[PET-OMat-S (machine-learned potential)] HfTaN₂ (P6̄m2, hexagonal): V/N = 11.1 A^3/atom
[DFT (PBEsol)] ordered Cs₀.₅Rb₀.₅KSe₃ (Cm, monoclinic): V/N = 31.6 A^3/atom
[DFT (PBEsol)] alpha-sodium trioxovanadate(V): V/N = 14.0 A^3/atom; vs experimental value: NaVO3 (Cc): volume = 13.74 Å³/atom (diffraction)
[MACE-MPA-0 (machine-learned potential)] ordered Sn₀.₅Ge₀.₅Te (P4/mmm, tetragonal): V/N = 29.9 A^3/atom
[PET-OMAD-S (machine-learned potential)] Ta2NbC3 (P-3m1): V/N = 11.0 A^3/atom
[SevenNet-0 (machine-learned potential)] SnGeSi₄O₁₂ (C2, monoclinic): V/N = 14.3 A^3/atom
[DFT (PBE)] KNdO₂ (R3̄m, rhombohedral): V/N = 17.8 A^3/atom
[DFT (PBEsol)] Ta₃Mo (Fm3̄m, cubic): V/N = 17.0 A^3/atom